DFT results

compound & symmetry & system & theory & result & measured \\
\hline
VCoNi2Si5 & Imm2 & (010) surface, 7.6 Å film & HSE & calculated band gap 0.0 eV & - \\
tetragonal TaWMoSi$_{6}$ & No. 107 & (110) slab, film 4.5 angstroms in thickness & HSE & work function 4.5 eV & - \\
BaGeOsO6 & P312 & neutral Ba interstitial, 27-atom cell, from the pure elements & GGA-PBEsol & formation energy -1.4 eV & - \\
orthorhombic BaNiGe & No. 62 & (100) slab, film 8.8 angstroms in thickness & optB88-vdW & work function 3.2 eV & - \\
rhombohedral Ba$_{3}$Y$_{4}$O$_{9}$ & No. 146 & - & WC & calculated widest gap near the Fermi level 3.452 eV; calculated gap between filled and empty levels 3.452 eV & band gap 5.59 eV (powder, diffuse reflectance) \\
tetragonal CdHg$_{2}$Te$_{3}$ & No. 119 & (100) slab, film 6.9 angstroms in thickness & HISS & calculated smallest direct gap 1.832 eV & - \\
BaGaP2O8 & P-3 & neutral Ga interstitial, 36-atom cell, from the pure elements & GGA-PBEsol & formation energy -6.0 eV & - \\
tetragonal ScAlGe & No. 129 & neutral native scandium interstitial (Sc$_{i}$), supercell size: 24 atoms, reference: pure elements & PET-MAD-S 1.6 (machine-learned potential) & formation energy 4.3 eV & - \\